First-principles data

[RPBE] Hg2SeTe (R3m), (11-20) face, 9.1 Å film: ionization energy = 5.0 eV
[rVV10] 3R-MoS2 (R3m), sheet, 4 layers (remark: doubtful): ionization energy = 5.3 eV [experiment: MoS2 (2H monolayer, P63/mmc): ionisation energy 6.02 eV (monolayer, UPS)]
[r²SCAN+rVV10] SnGe3 (R3m), (11-20) face, 6.3 Å film, hydrogen-capped: ionization energy = 4.8 eV
[HSE06@PBE] LiGaS2 (P-3m1), (10-10) face, 15.3 Å film: ionization energy = 6.9 eV
[r2SCAN meta-GGA] In3Al2GaP3As3 (Cm), (010) face, 6.1 Å film: ionization energy = 5.4 eV
[GGA-PBEsol] zinc-blende AlN, (110) face, 4.7 Å film: ionization energy = 5.2 eV [experiment: AlN (P63mc): ionisation energy 9.5 eV (air-exposed epitaxial film, unchanged after sputter and anneal, synchrotron ARUPS)]
[GGA-PBEsol] Si (C2/m), (001) face, 7.9 Å film, hydrogen-capped: ionization energy = 5.0 eV
[GGA-PBEsol] ZrSiC2 (P63mc), (11-20) face, 6.6 Å film: ionization energy = 3.5 eV